First-principles data

formula & space group & functional & bulk modulus [GPa] & observed \\
\hline
In₃AlS₆ & R3, #146 & r2SCAN & 87 & - \\
Sc₈InS₄ & I4/m, #87 & r2SCAN & 81 & - \\
Zr₂Mo₂C₃As & P6₃/mmc, #194 & PBEsol & 245 & - \\
MnAuSn & F-43m & r2SCAN & 91 & - \\
Sc2CS & P63/mmc & r2SCAN & 134 & - \\
Li2NiO2 & P-3m1 & r2SCAN+U & 129 & - \\
barium aluminum niobate (Ba₂AlNbO₆) & Fm3̄m, #225 & r2SCAN & 175 & - \\
Rb₂Co₃Ga₁₃ & Pmma, #51 & r2SCAN+rVV10 & 57 & - \\
Ga₇Al₇O₁₈ & R32, #155 & r2SCAN+rVV10 & 124 & - \\
Cu₃MoAsSe₃ & Cm, #8 & r2SCAN & 44 & - \\
Ca2BiNbO6 & R3 & r2SCAN & 119 & - \\
Bi2In2Se5 & P-3m1 & r2SCAN+rVV10 & 40 & - \\
Al₂SbAs & Pmc2₁, #26 & r2SCAN+rVV10 & 66 & - \\
Li₂CaNi₃O₈ & P4₃32, #212 & r2SCAN & 116 & - \\
FrRaSiPN₄ & Cmc2₁, #36 & r2SCAN+D4 & 52 & - \\
KTh2(AsO4)3 & C2/c & r2SCAN & 80 & - \\
LaTa₄O₁₂ & Im3̄m, #229 & r2SCAN & 215 & - \\
ZrRe₃N₆ & P6₃/mcm, #193 & r2SCAN & 242 & - \\
CoPt₂Al₆ & Immm, #71 & r2SCAN & 136 & - \\
LiScU₂O₄Cl₈ & P1̄, #2 & r2SCAN+rVV10 & 26 & - \\
RbNi3In4 & R-3m & r2SCAN+rVV10 & 40 & - \\
Cd₃ZnO₄ & Pmn2₁, #31 & r2SCAN+rVV10 & 145 & - \\
CuGa₃As₂Te₂ & P4̄m2, #115 & r2SCAN+rVV10 & 66 & - \\
Sr3PbSe3S & Pm-3m & r2SCAN+rVV10 & 50 & - \\
Mg₁₀Hg₂B₁₈O₃₉ & P3m1, #156 & r2SCAN & 179 & - \\
Pt₂In₃ & P3̄m1, #164 & r2SCAN+rVV10 & 135 & - \\
Pr₂Ni₂Pb & Cmmm, #65 & r2SCAN & 70 & - \\
RaNbO₃ & Pm3̄m, #221 & r2SCAN & 181 & - \\
manganese mononitride (MnN) & P4/mmm, #123 & r2SCAN+U & 95 & MnN (I4/mmm): bulk modulus = 173 GPa (powder, X-ray diffraction in a diamond anvil cell) \\
Sc₃C₂ & Fddd, #70 & PBEsol & 105 & - \\
NaTi₁₂B₆O₆N₆ & P6̄2m, #189 & r2SCAN & 123 & - \\
Al2TaV3O13 & C2/m & r2SCAN & 128 & - \\